{"formula": "cubic Cs₂PoF₆", "sg": "Fm3̄m", "xc": "r2SCAN+rVV10", "cell volume per atom [Å³/atom]": 21.7}
{"formula": "trigonal NdPb₄Sb₄", "sg": "P3̄m1", "xc": "r2SCAN+rVV10", "cell volume per atom [Å³/atom]": 32.9}
{"formula": "triclinic Mn₂OF₂", "sg": "P1̄", "xc": "r2SCAN+U", "maximum local magnetic moment [Bohr magnetons]": 4.06, "saturation magnetic polarisation Js [T]": 0.00, "energy of the lowest non-ferromagnetic order relative to the ferromagnetic state [meV per magnetic atom]": -64}
{"formula": "orthorhombic ZrFeSi", "sg": "Pnma", "case": "transition: Curie", "xc": "PBE force theorem", "θCW (magnetic force theorem) [K]": 742, "spin-wave bandwidth (magnetic force theorem) [meV]": 312, "force-theorem spin wave stiffness coefficient [meV Å²]": 495}
{"formula": "orthorhombic CsPdCl₃", "sg": "Ibam", "xc": "r2SCAN+rVV10", "net magnetization [μB/atom]": 0.00}
{"formula": "rhombohedral BaMnCl₆", "sg": "R3̄", "xc": "PBE", "ρ [g/cm3]": 3.14, "signed distance to the hull of all other phases (positive above) [meV per atom]": 26, "cohesive energy [eV atom⁻¹]": 3.31}
{"formula": "monoclinic WAsOF₇", "sg": "P2₁/m", "xc": "r2SCAN+D4", "ρ [g/cm3]": 4.62}
{"formula": "LuFeO₃ orthoferrite", "xc": "r2SCAN", "net magnetization [μB/atom]": 0.00, "measured": "saturation moment per atom 0.0108 μB (orthoferrite, in a saturating field, weak ferromagnetic moment of canted antiferromagnet)"}
{"formula": "LiGeSbO5", "sg": "P-1", "xc": "r2SCAN", "ρ [g/cm3]": 5.00, "cohesive energy [eV atom⁻¹]": 4.61}
{"formula": "tetragonal LuZrOsCu", "sg": "P4/nmm", "xc": "r2SCAN", "net magnetization [μB/atom]": 0.00}
{"formula": "tetragonal LiHgO", "sg": "I4/mmm", "xc": "r2SCAN", "E_f [eV atom⁻¹]": -1.20}
{"formula": "monoclinic Li₆Mn₃O₂F₈", "sg": "Pm", "xc": "r2SCAN+U", "maximum local magnetic moment [Bohr magnetons]": 4.11, "saturation magnetic polarisation Js [T]": 0.00, "energy of the lowest non-ferromagnetic order relative to the ferromagnetic state [meV per magnetic atom]": -115}
{"formula": "monoclinic Na₄Si₅N₈", "sg": "C2", "xc": "HSE06", "E_f [eV atom⁻¹]": -0.93}
{"formula": "rhombohedral CoThF₆", "sg": "R3̄", "xc": "r2SCAN+U", "cell volume per atom [Å³/atom]": 16.0}
{"formula": "cubic HgCo₂O₄", "sg": "Fd3̄m", "case": "non-spin-polarized", "xc": "r2SCAN", "incompressibility [GPa]": 205}
{"formula": "BaLu2O4", "sg": "Cmcm", "xc": "HSE06", "cell volume per atom [Å³/atom]": 15.1}
{"formula": "Sr2Ca2Fe4O11", "sg": "C2", "xc": "r2SCAN+U", "maximum local magnetic moment [Bohr magnetons]": 3.79, "saturation magnetic polarisation Js [T]": 0.00, "energy of the lowest non-ferromagnetic order relative to the ferromagnetic state [meV per magnetic atom]": -68}
{"formula": "trigonal HfSeS", "sg": "P3m1", "xc": "LDA", "ρ [g/cm3]": 7.28}
{"formula": "monoclinic HgSi₂F₆", "sg": "P2₁/c", "xc": "r2SCAN+D4", "net magnetization [μB/atom]": 0.00}
{"formula": "monoclinic CdPdCl₆", "sg": "C2", "xc": "r2SCAN+rVV10", "net magnetization [μB/atom]": 0.00}
{"formula": "NaNiO2", "sg": "C2/c", "xc": "HSE06", "net magnetization [μB/atom]": 0.25}
{"formula": "Sm30O44(O2)", "sg": "C2/m", "xc": "r2SCAN", "remark": "4f moments left out", "net magnetization [μB/atom]": 0.00}
{"formula": "ScTaAl3C4", "sg": "P-6m2", "xc": "PBE", "E_f [eV atom⁻¹]": -0.34}
{"formula": "cubic V₃Te", "sg": "Pm3̄n", "xc": "PBEsol", "E_f [eV atom⁻¹]": -0.21}
{"formula": "chalcopyrite CuAlS2", "sg": "I-42d", "xc": "DD-r2SCANH with spin-orbit coupling", "calculated electronic band gap [eV]": 3.45, "measured": "band gap 3.5 eV (chalcopyrite, direct)"}
{"formula": "triclinic CuMoCl₄", "sg": "P1̄", "xc": "r2SCAN+rVV10", "maximum local magnetic moment [Bohr magnetons]": 1.67, "saturation magnetic polarisation Js [T]": 0.00, "energy of the lowest non-ferromagnetic order relative to the ferromagnetic state [meV per magnetic atom]": -211}
{"formula": "trigonal TmAu₃In₂", "sg": "P3̄m1", "xc": "PBE", "E_f [eV atom⁻¹]": -0.49}
{"formula": "CrNiP4", "sg": "P21212", "xc": "r2SCAN", "net magnetization [μB/atom]": 0.42}
{"formula": "tetragonal SrSi₂S₅", "sg": "I4̄2d", "xc": "r2SCAN", "net magnetization [μB/atom]": 0.00}
{"formula": "MgSiF6", "sg": "Fm-3m", "xc": "HSE06", "net magnetization [μB/atom]": 0.00}
{"formula": "tetragonal YbPo₂", "sg": "I4/mcm", "xc": "r2SCAN", "cell volume per atom [Å³/atom]": 33.3}
{"formula": "orthorhombic LiBO₂", "sg": "C222", "xc": "HSE06", "calculated electronic band gap [eV]": 9.07, "measured": "LiBO2 (P21/c): optical gap 7.56 eV (vacuum-UV transmission cutoff)"}